First-principles data

With MACE-MPA-0 (machine-learned potential), we obtain for B4 Mo1 Si1 [P6/mmm, No. 191] an elastic constant C44 of 1.77 GPa, a Poisson's ratio (Hill average) of 0.374, a longitudinal speed of sound in a polycrystal of 7.237 km/s, a transverse speed of sound in a polycrystal of 3.248 km/s and an elastic Debye temperature of 514.1 K.
Calculations on Ca1 I6 Rb1 Sb1 [P312, No. 149] with HSE06 yield a computed band gap of 3.28 eV.
With r²SCAN, we obtain for YLa [P-3m1] a density of 5.292 g/cm³, a mean distance to the nearest neighbour of 3.594 Å, a lattice constant a of 3.729 Å, a lattice constant c of 11.87 Å and a mean distance from the Y site to its 12 nearest neighbours of 3.662 Å.
With HSE06, we obtain for TiSi3C4 [R3m] a computed smallest direct gap of 2.339 eV.
Calculations on In2TaAsO8 [Cmmm] (on the lattice of Ga2TaAsO8) with r²SCAN yield a lowest optical phonon at the zone centre (negative if imaginary) of -160.1 cm⁻¹, a mean electronic relative permittivity of 4.295 and a long-wavelength refractive index (mean over directions) of 2.072.
With DD-PBE0, we obtain for Mg2RuH6 [Fm-3m] a computed smallest direct gap of 4.914 eV.
With rigid-ion Morse (force field), we obtain for tristrontium aluminate [I4/mmm, No. 139] (remark: without LO-TO splitting) a highest zone-center phonon of 746 cm-1.
With PET-OMat-S (machine-learned potential), we obtain for SrCaAu2Zn [Imm2] (remark: without LO-TO splitting) a highest zone-center phonon of 158 cm-1.
With r²SCAN, we obtain for Cd1 Cu1 Hf1 [P4/nmm, No. 129] a density of 10.57 g/cm³, a mean distance to the nearest neighbour of 2.691 Å, a lattice constant a of 4.176 Å, a lattice constant c of 6.383 Å and a mean distance from the Cd site to its 9 nearest neighbours of 2.810 Å.
With WC, we obtain for ordered Mg0.5Zn0.5Se [P-4m2, No. 115] (biaxially strained by +0.75% in the (001) plane) a volume of 25.1 Å³/atom.
Calculations on Ca1 K2 O4 Pb1 [P2/m, No. 10] with SevenNet-l3i5 (machine-learned potential) yield a lowest optical phonon at the zone centre (negative if imaginary) of 82.23 cm⁻¹.
Calculations on CaCu2SiAs [I4mm] (on the lattice of CaPd2SiAs) with r²SCAN yield a resistivity times mean free path, ρλ (along c) of 21.72 10⁻¹⁶ Ω m².
With MACE-MPA-0 (machine-learned potential), we obtain for Hf1 La2 O6 Sr1 [R3, No. 146] a volume of 16.3 Å³/atom.
With PET-OMat-S (machine-learned potential), we obtain for As1 Fe3 Pt3 Sb2 [P-6, No. 174] a formation energy of 0.06 eV/atom.
Calculations on Pb3SeTe2 [Immm] with LDA yield a volume of 31.0 Å³/atom.
With PET-OMat-S (machine-learned potential), we obtain for Ru3IrNi2 [P3m1] a lowest optical phonon at the zone centre (negative if imaginary) of 73.09 cm⁻¹.
Calculations on ordered Ga0.5Al0.5N [I-42d, No. 122] ((001) plane strained biaxially by -2.25%, remaining dimensions unchanged) with r²SCAN yield a computed smallest direct gap of 3.789 eV.
With PBEsol, we obtain for Al1 As1 Ni1 [F-43m, No. 216] (in the NiAlP lattice) a density of states within about 0.2 eV of the Fermi level of 0.201 states/eV per atom, a mean Fermi velocity of 5.761 10⁵ m/s and a largest spin moment on one atom of 0.000 μB.
With PBEsol, we obtain for WRu2Cu [P4/mmm] (on the lattice of WPt2Cu) a mean distance to the nearest neighbour of 2.682 Å and a mean distance from the Ru site to its 12 nearest neighbours of 2.718 Å.
Calculations on Mg1 Pb3 S5 Sn1 [R3m, No. 160] (uniaxial strain ε = -3.6% along [0001]) with HSE06 yield a computed band gap of 0.61 eV.
With r²SCAN+D3(BJ), we obtain for tungstenite (tungsten disulfide) [P6_3/mmc, No. 194] (uniaxial strain ε = +1.5% along [11-20]) a computed smallest direct gap of 1.815 eV. When unstrained WS2 (P63/mmc) is measured, the smallest direct gap is 1.97 eV (spectroscopic ellipsometry).
Calculations on Ba2SrH3O3Br3 [R3] with r²SCAN+D4 yield a static dielectric constant of 8.6.
With r²SCAN+D3(BJ), we obtain for rhombohedral KNbO3 [R3m] (+1% biaxial strain in the (11-20) plane) (remark: without LO-TO splitting) a highest zone-center phonon of 598 cm-1. In experiments on unstrained KNbO3 (R3m), the highest zone-centre phonon is 600 cm⁻¹ (A1(TO) frequency).
Calculations on Mo4 Ta1 Ti1 W2 [R-3m, No. 166] with PET-MAD-S 1.6 (machine-learned potential) yield an elastic constant C44 of 93.80 GPa, a Poisson's ratio (Hill average) of 0.301, a longitudinal speed of sound in a polycrystal of 4.936 km/s, a transverse speed of sound in a polycrystal of 2.633 km/s and an elastic Debye temperature of 347.0 K.
Calculations on Ir1 Na2 Ni1 [R3m, No. 160] with optB88-vdW (remark: doubtful: it includes the strain energy of another functional's geometry) yield a formation energy of 0.34 eV/atom.
With PBEsol, we obtain for Hf1 Pd1 Pt1 Rh1 [Pmmm, No. 47] a density of states within about 0.2 eV of the Fermi level of 0.739 states/eV per atom, a mean Fermi velocity of 3.365 10⁵ m/s, a shear modulus (Hill average) of 115.6 GPa, a Young's modulus (Hill average) of 298.3 GPa, a Drude plasma energy (mean over directions) of 4.356 eV and a resistivity times mean free path, ρλ (mean over directions) of 10.75 10⁻¹⁶ Ω m².
Calculations on Al3 In1 N2 P2 [Cm, No. 8] with HSE06 (remark: doubtful) yield a computed smallest direct gap of 0.555 eV.
With r²SCAN+D3(BJ), we obtain for MgMoN2 [P63/mmc] (+3% biaxial strain in the (10-10) plane) an energy relative to the unstrained cell of 30.39 meV/atom and a mean in-plane stress, positive in tension of 16.12 GPa.
Calculations on AuBGeO4 [I-4] (on the lattice of AgBGeO4) with HSE06 yield a mean distance to the nearest neighbour of 1.640 Å and a mean distance from the Au site to its 4 nearest neighbours of 2.356 Å.
Calculations on SrGaAlS4 [P4/nbm] (on the lattice of SrGaAlSe4) with Hartree-Fock yield a computed smallest direct gap of 9.705 eV.
With HSE12, we obtain for C38-type manganese aluminum germanide (biaxially strained by -2% in the (110) plane) a density of states within about 0.2 eV of the Fermi level of 0.224 states/eV per atom, a spin polarisation near the Fermi level of -2.54 % and a largest spin moment on one atom of 3.959 μB. In experiments on unstrained MnAlGe (Cu2Sb type, P4/nmm), the ordered moment is 1.7 μB (for Mn, M(I) site).
Calculations on Cu1 La1 S2 [P3m1, No. 156] (at 1 GPa) with r²SCAN+D3(BJ) yield a volume of 22.0 Å³/atom. In experiments on Cu1 La1 S2 (P21/c) at ambient pressure, the volume is 20.70 Å³/atom (diffraction).